DFT results

crystal & space group & system & experiment & theory & remark & result \\
\hline
SnGe2SiO8 & C2 & - & - & SevenNet-0 (machine-learned potential) & - & formation energy -1.9 eV atom⁻¹ \\
monoclinic PtSSe & C2/m & neutral point defect V$_{S}$, 36-site supercell, all Δμ = 0 relative to the elemental phases & - & PET-MAD-S 1.6 (machine-learned potential) & doubtful: it includes the strain energy of another functional's geometry & energy of formation 2.2 eV \\
titanium nitride (TiN) & - & neutral point defect N$_{i}$, nitrogen-rich, 32 atoms/cell & - & LDA & doubtful: it includes the strain energy of another functional's geometry & energy of formation 3.6 eV \\
orthorhombic calcium manganite (CaMnO$_3$) & Pnma & (100) slab, 7.9 Å slab & - & PBEsol & not the ground state & largest local spin magnetic moment μ$_{spin}$ 2.260 μ_B \\
(110) tetragonal HgNa$_2$O$_2$ surface & I4/mmm & 9.8 Å slab & - & PBE & - & surface energy σ 0.2 J/m² \\
YNbO4 & P21 & (100) surface, 5.1 Å film & - & r2SCAN & doubtful & ionisation energy 7.0 eV \\
phenacite-type germanium nitride & - & - & - & LDA & - & calculated largest eigenvalue gap in the neighborhood of the Fermi level 1.994 eV; calculated HOMO-LUMO gap 1.994 eV \\
rhombohedral Ni$_2$Co$_4$Rh & R3m & - & - & SevenNet-l3i5 (machine-learned potential) & - & formation energy 0.0 eV atom⁻¹ \\
RuO2 & P42/mnm & (001) surface, 7.7 Å film & RuO2 (P42/mnm): work function 4.9 eV & PBEsol & - & E$_{vac}$ − E$_F$ 4.4 eV \\
rhombohedral zinc indium sulfide & R3m & point defect Sn$_{In}$ (6-fold site), 25% Sn substitution & - & LDA & doubtful & total magnetization of the cell 0.225 μ_B; largest local spin magnetic moment μ$_{spin}$ 0.080 μ_B \\
copper (Cu) & - & (110) slab, 8.8 Å slab & work function 4.48 eV (single crystal, (110) face, photoelectric yield) & PBEsol & - & E$_{vac}$ − E$_F$ 4.5 eV \\
fluorite-type cobalt disilicide & - & - & - & PBE & - & electronic density of states near the Fermi level (within about 0.4 eV) 0.352 states/eV per atom \\
trigonal NiCo$_2$ & P$\bar{3}$m1 & - & - & LDA & doubtful: it includes the strain energy of another functional's geometry & formation energy 0.0 eV atom⁻¹ \\
(11$\bar{2}$0) hexagonal Na$_6$SiTe surface & P$\bar{6}$m2 & 10.6 Å slab & - & LDA & doubtful: the gap is so narrow that the bands may be crossed or inverted & calculated lowest direct bandgap 0.197 eV \\
(001) B1 hafnium carbide surface & - & 4.7 Å slab & - & PBE & - & average nearest-neighbor distance ⟨d$_{NN}$⟩ 2.208 Å; slab thickness d between the centres of the outermost atoms 2.236 Å; minimum distance between any two atoms 2.208 Å \\
orthorhombic Zn$_6$Te$_2$S$_3$Se & Pmm2 & - & - & LDA & - & mean atomic volume 22 Å³/atom \\
orthorhombic Ni$_2$CoB$_3$ & Amm2 & neutral point defect V$_{B}$ (site 3 of 4), 36-atom supercell & - & PBEsol & - & electronic density of states near the Fermi level (within about 0.4 eV) 0.457 states/eV per atom \\
trigonal Nb$_4$CNS$_2$ & P$\bar{3}$m1 & - & - & PBE & - & electronic density of states near the Fermi level (within about 0.2 eV) 0.548 states/eV per atom; Voigt–Reuss–Hill shear modulus 69.72 GPa; VRH Young's modulus 186.6 GPa; elastic stiffness c11 254.9 GPa; elastic stiffness c12 153.9 GPa; elastic stiffness c13 150.3 GPa \\
RuNiAl2 & P4/mmm & (110) surface, 4.2 Å film & - & PBE & - & electronic density of states near the Fermi level (within about 0.2 eV) 0.730 states/eV per atom \\
SnSiC2 & P-4m2 & - & - & PBE & - & cell length a 3.327 Å; c 4.762 Å \\
TaNb3PN3 & Pm & - & - & PBEsol & doubtful: the average over energy may be far from the value at the Fermi level itself, and can even change the other way & electronic density of states near the Fermi level (within about 0.4 eV) 0.155 states/eV per atom \\
orthorhombic Al$_4$P$_3$Sb & Amm2 & - & - & GFN1-xTB (tight binding) & - & mean atomic volume 22 Å³/atom \\
monoclinic BiSbSeTe$_2$ & Cm & point defect As$_{Te}$ (site 1 of 4), on 1 of 12 sublattice sites & - & LDA & - & substitutional energy 0.7 eV \\
Ga2AlP2As & Cm & (010) surface, 7.8 Å film & - & PBEsol & - & average nearest-neighbor distance ⟨d$_{NN}$⟩ 2.351 Å; slab thickness d between the centres of the outermost atoms 6.488 Å; minimum distance between any two atoms 2.323 Å \\